Simulation summary

We ran r²SCAN+rVV10 on tetragonal Ca2ZnAsN [P4/mmm] and found that its B0 is 80 GPa.
We ran r2SCAN meta-GGA on Tm3HfN4 [Cmmm] and found that its mass density is 11.85 g/cm³, its ΔE vs. competing phases is 3 meV/atom and its N(EF) is 0.13 per eV per atom.
When the monoclinic BiScO4 (100) surface [P2/c] is calculated with r2SCAN meta-GGA, the surface energy γ is 1.07 J/m².
We ran r2SCAN meta-GGA on monoclinic Ag2In2Se3S [C2] and found that its cell volume per atom is 27.1 A^3/atom.
When HfZr4C5 [R-3m] is calculated with r2SCAN meta-GGA, the net magnetization is 0.00 μB/atom.
We ran r²SCAN+U on Mg4Mo2O9 [P-3c1] (no spin) and found that its ΔEf is -2.50 eV atom⁻¹.
When cubic TiFe5 [F-43m] is calculated with r2SCAN meta-GGA, the computed band-gap energy is 0.00 eV.
We ran RPBE on the tetragonal In3GaTe4 (110) surface [I-42m] (remark: relaxed again to a volume 9% larger than its try's) and found that its RPBE-calculated hydrogen adsorption energy ΔE_H* is 0.93 eV, its RPBE-calculated sulfur adsorption energy ΔE_S* is 0.44 eV and its difference in energy of adsorption (H minus S) at the GGA-RPBE level is 0.49 eV.
When the (112) surface of HfNi2Si2 [I4/mmm] (no spin) is calculated with r2SCAN meta-GGA, the vacuum work function is 4.69 eV.
We ran r2SCAN meta-GGA on triclinic lithium iridate [P-1] and found that its mass density is 7.88 g/cm³ and its ΔE vs. competing phases is 9 meV/atom.
We ran a fit to the RPA's screening (on r²SCAN's bands) on monoclinic Na2CuTaSe4 [C2/c] and found that its screening parameter μ is 1.15 Å⁻¹.
When the cubic magnesium ferrite (310) surface [Fd-3m] is calculated with r2SCAN meta-GGA, the surface energy γ is 1.32 J/m².
When tetragonal germanium disulfide [I-42d] is calculated with r2SCAN meta-GGA, the cell volume per atom is 24.3 A^3/atom. In experiments on it, the volume is 22.88 Å³/atom (diffraction).
When tetragonal Ag2ZnGeTe4 [I-42m] is calculated with HSE06 hybrid DFT, the computed lowest direct bandgap is 0.32 eV and the computed E_gap with SO coupling is 0.06 eV.
We ran r²SCAN0 on Ba23Sr8CdO32 [P4/mmm] and found that its ΔEf is -2.71 eV atom⁻¹.
We ran r²SCAN+rVV10 on orthorhombic BaPd2Al3 [Cmcm] and found that its modulus of rigidity is 45 GPa and its Young's modulus is 115 GPa.
When La4Sb2O [I4/mmm] is calculated with r²SCAN+rVV10, the net magnetization is 0.00 μB/atom.
When triclinic silver(I) tungstate [P-1] (element: W) is calculated with r2SCAN meta-GGA, the average screening-induced shift of the tungsten 4f7/2 level is 1.26 eV.
We ran a learned potential, on slabs that it relaxed and DFT didn't on cubic Gd3YO6 [Ia-3] and found that its average surface energy of the equilibrium crystal shape from slabs relaxed with a machine-learned potential rather than DFT is 1.11 J/m², its area fraction of the dominant facet family in the Wulff shape (MLIP-relaxed slabs, no DFT relaxation) is 100 %, its Wulff shape flatness (MLIP-relaxed slabs, no DFT relaxation) is 1, its equilibrium morphology elongation (slabs optimised with an ML potential, not with DFT) is 1 and its ECS sphericity from MLFF-relaxed slabs without DFT relaxation is 0.846.
When Sr4CaO5 [R-3m] is calculated with a hybrid's calculation of manganese's light (HSE06 ΔSCF on r²SCAN+U's structure, scaled to measurement), the photon energy of Mn(II) emission is 2.102 eV.
When rhombohedral Sr3MoO6 [R-3] is calculated with r²SCAN+rVV10, the ΔEf is -2.90 eV atom⁻¹.
When Sc2Co3Si [P63/mmc] is calculated with r²SCAN+rVV10, the B0 is 141 GPa.
When rhombohedral TaBe3 [R-3m] is calculated with DFT-LDA, the ΔEf is -0.22 eV atom⁻¹.
When tetragonal SrCu2O2 [I4_1/amd] is calculated with r2SCAN meta-GGA, the modulus of rigidity is 30 GPa and the Young's modulus is 80 GPa.